Simulation summary

According to r²SCAN, BaPtIn2 (Cmcm) has a N_Pt,d(EF) of 0.188 per eV per Pt atom.

At the r2SCAN+U level, double perovskite NiMnSc2O6 (010) shows a surface energy σ of 1.73 J/m^2.

At the r2SCAN+rVV10 level, monoclinic ZrSnF6 (001) (P2/c, #13) shows a surface energy σ of 0.45 J/m^2.

At the HSE level, rhombohedral CaCrF6 (R-3, #148) shows a theoretical Eg (direct) of 3.38 eV and a mass density of 2.62 g/cm3.

According to r²SCAN, orthorhombic Sr4Zn3Ga (Pmm2, #25) has a ΔV/V0 on H insertion of 0.3 %, an avg. E_bind per interstitial H atom of 0.60 eV, a number of H atoms inserted per formula unit of 2, an energy above the convex hull of competing phases when fully loaded with hydrogen of 83 meV atom⁻¹ and a ΔV per inserted H atom of 0.43 Å^3.

At the G0W0 from r2SCAN, before the exciton level, Ag3AsSe4 (Pmn21) shows a theoretical fundamental gap from G0W0 without electron–hole interaction of 0.84 eV.

At the GGA-PBEsol level, monoclinic SbSe2 (C2/m, #12) (compare: mixture) shows an electronic band gap from the PBE functional revised for solids (PBEsol) of 0.45 eV.

According to r²SCAN, the (11-20) surface of Zr5AgBi3 (P63/mcm) has a surface energy σ of 1.23 J/m^2.

At the AFQMC on the volume (with the RPA's size correction) level, tetragonal Mg2SeS (P-4m2, #115) shows a V_AFQMC of 24.19 Å³ per atom, an AFQMC volume correction of -0.1 % and a bulk modulus K calculated with AFQMC of 57 GPa.

According to spin-polarised G0W0 from HSE06 (with r2SCAN+U's spin-orbit coupling added), CuNi3O4 (Cmmm) has a conduction band edge spin splitting (HSE06+G0W0 with SOC) of 0.00 eV and a SOC-corrected G₀W₀ bandgap (HSE06 starting point) of 3.60 eV.

According to the RPA on the bulk modulus (on r2SCAN's orbitals), tetragonal CuGaSnS4 (I-4, #82) has a bulk modulus in the random-phase approximation of 46.3 GPa.

According to r²SCAN, orthorhombic LaCo2H6 (Cmmm, #65) has a volume of 8.6 Å³ per atom.

At the r²SCAN level, TiTaMo (C2/m) shows a mass density of 10.76 g/cm3, a formation energy with respect to competing phases of 7 meV atom⁻¹, a cohesive energy of the solid of 6.22 eV per atom and a density of states at the Fermi energy of 0.91 per eV per atom.

Experiment gives CdAs2 (I4122) a formation enthalpy of -17.6 kJ/mol (298.15 K). According to r2SCAN+rVV10, tetragonal CdAs2 (I4122, #98) has a formation energy from the elements of -0.13 eV per atom.

When CsCrF4 (P-62m) is measured, the volume is 17.28 Å³/atom (293 K, diffraction). At the r2SCAN+U level, hexagonal CsCrF4 (P-62m, #189) shows a volume of 17.3 Å³ per atom.

Experimentally, IrAl (Pm-3m) has a density of 13.709 g/cm³ (X-ray). At the r²SCAN level, B2 IrAl shows a mass density of 13.58 g/cm3, a formation energy with respect to competing phases of -130 meV atom⁻¹, a cohesive energy of the solid of 6.39 eV per atom and a density of states at the Fermi energy of 0.18 per eV per atom.